Computed values

Calculations on skutterudite cobalt triarsenide in Im-3 (at the r2SCAN geometry) with HISS yield a calculated energy band gap of 0.71 eV. In experiments on CoAs3 (Im-3), the band gap is 0.25 eV (thermal gap, approximate). Calculations on VOCl in Pmmn (on the r2SCAN+U+rVV10 structure) with CAM-B3LYP yield a calculated energy band gap of 6.54 eV. In experiments on it, the optical gap is 2.1 eV (roughly, at an unstated temperature, by optical absorption, on thin flakes). With HISS, we obtain for CsBiGeS4 in P21/c (at the r2SCAN+rVV10 geometry) a calculated energy band gap of 2.86 eV. Measurements on CsBiGeS4 (monoclinic) find a band gap of 2.28 eV. Calculations on HgSb4S8 in C2/c with revPBE+D3 yield a calculated energy band gap of 0.82 eV. In the lab, HgSb4S8 (C2/c) shows a band gap of 1.68 eV. With vdW-DF-cx, we obtain for B20 manganese monosilicide a calculated energy band gap of 0.00 eV. Measurements on MnSi (P213) find a band gap of 0 eV (a metal, no gap). With r2SCANh, we obtain for iodargyrite (silver(I) iodide) a calculated energy band gap of 2.51 eV. Experimentally, it has a band gap of 2.8 eV (wurtzite, 300 K). With LAK, we obtain for Na3VB6O13 in P212121 (at the r2SCAN geometry) a calculated energy band gap of 3.94 eV. Calculations on kalininite (zinc thiochromite) with HSE06 yield a calculated energy band gap of 1.68 eV. Calculations on spinel silver(I) molybdate (at the r2SCAN geometry) with r2SCAN with its own U and V yield a calculated energy band gap of 2.37 eV. As measured, it has an optical gap of 3.38 eV (the highest of five samples, the lowest being 3.30 eV, at an unstated temperature, by diffuse reflectance, on a powder). Calculations on rhombohedral BFO in R3c with r2SCAN0 yield a calculated energy band gap of 4.88 eV. Calculations on Ga4SnSe7 in Pc (at the r2SCAN+rVV10 geometry) with evGW0 yield a calculated energy band gap of 3.15 eV. When Ga4SnSe7 (Pc) is measured, the band gap is 2.55 eV. With PBE0, we obtain for Ba4Ru3O10 in Cmce a calculated energy band gap of 2.40 eV. With B3LYP, we obtain for Zn3P2S8 in P-4n2 a calculated energy band gap of 3.68 eV. Measurements on Zn3P2S8 (P-4n2) find a band gap of 3.12 eV (optical). With HSE06, we obtain for aragonite CaCO3 in Pnma a calculated energy band gap of 6.27 eV. With CAM-B3LYP, we obtain for ScSI in Pmmn (on the r2SCAN+rVV10 structure) a calculated energy band gap of 5.31 eV. With r2SCAN with its own U and V, we obtain for columbite nickel niobate (geometry optimized at the r²SCAN+U level) a calculated energy band gap of 4.63 eV. Experiment gives NiNb2O6 (Pbcn) a band gap of 2.2 eV (columbite-type orthorhombic).